Hf2ZrS5Se, sheet by PBE → directional harmonic mean hole mass ⟨1/m<sub>h</sub>*⟩⁻¹ 0.237 m_e
Zr<sub>3</sub>CN (R-3, No. 148), biaxially strained by -3% in the (0001) plane, cell otherwise fixed by PBEsol → mean nearest-neighbor separation 2.223 Å, shortest center-to-vertex distance in the C coordination polyhedron 2.231 Å, longest C bond length in the first coordination shell 2.273 Å
PdHg2Zn (Pmm2), -3% biaxial strain in the (001) plane by PBEsol → density of states N(E) averaged over approximately E<sub>F</sub> ± 0.2 eV 0.337 states/eV per atom, mean biaxial stress (tension positive) -4.060 GPa
ZrV<sub>3</sub>Si<sub>2</sub>Ge<sub>2</sub> (Pm, No. 6), at the lattice parameters of ZrTi<sub>3</sub>Si<sub>2</sub>Ge<sub>2</sub> by r2SCAN → density of states N(E) averaged over approximately E<sub>F</sub> ± 0.2 eV 0.687 states/eV per atom, near-E<sub>F</sub> spin polarization 35.65 %, maximum site-projected spin moment 1.509 μB
Ni2MnIn (Fm-3m) by WC → volume per atom 13.3 Å³ per atom; vs expt.: volume 14.01 Å³/atom (diffraction)
Eu<sub>2</sub>Rh<sub>4</sub>Pt<sub>3</sub>In<sub>16</sub> (Cmmm, No. 65) by PBE+U → cell length a 12.35 Å, unit cell dimension b 20.37 Å, unit-cell parameter c 4.501 Å
pyrargyrite silver thioantimonite, under an applied pressure of 1 GPa by PW91 → directional harmonic mean hole mass ⟨1/m<sub>h</sub>*⟩⁻¹ 0.499 m_e
PdNiSi<sub>2</sub> (P2<sub>1</sub>/m, No. 11) by PET-OMat-S (machine-learned potential) → volume per atom 13.6 Å³ per atom
ordered AlAs<sub>0.5</sub>Sb<sub>0.5</sub> (P3m1, No. 156) by LDA → formation energy per atom -0.26 eV atom⁻¹
ordered Zr<sub>0.4</sub>Ti<sub>0.6</sub>N (R-3m, No. 166), ε<sub>biax</sub> = -0.5% in the (0001) plane by AM05 → density of states N(E) averaged over approximately E<sub>F</sub> ± 0.2 eV 0.385 states/eV per atom, elastic strain energy 0.747 meV atom⁻¹, mean biaxial stress (tension positive) -2.377 GPa
Mo<sub>4</sub>Te<sub>3</sub> (R-3m, No. 166) by PBE → cell length a 3.307 Å, unit-cell parameter c 44.50 Å, crystal density 9.061 g/cm³, mean nearest-neighbor separation 2.670 Å, shortest center-to-vertex distance in the Te coordination polyhedron 2.718 Å, longest Te bond length in the first coordination shell 3.307 Å
Rh<sub>2</sub>Cu<sub>3</sub>Al<sub>3</sub> (P-6m2, No. 187) by PBEsol (remark: doubtful: it includes the strain energy of another functional's geometry) → formation energy per atom -0.34 eV atom⁻¹
ZrSnSe<sub>4</sub>, isolated sheet, at the lattice parameters of ZrSnS<sub>4</sub> by PW91 → density of states N(E) averaged over approximately E<sub>F</sub> ± 0.2 eV 0.207 states/eV per atom
CdZnW2O8 (P2) by PBE → volume per atom 12.3 Å³ per atom
MnB2 (P6/mmm), -1.6% biaxial strain in the (0001) plane by PBEsol → out-of-plane strain normal to (0001) 1.438 %
Sn<sub>2</sub>Ge<sub>3</sub>Si<sub>7</sub> (Cm, No. 8), -1.5% [001] uniaxial strain by r2SCAN → longest Si bond length in the first coordination shell 2.527 Å, mean transverse normal strain 0.243 %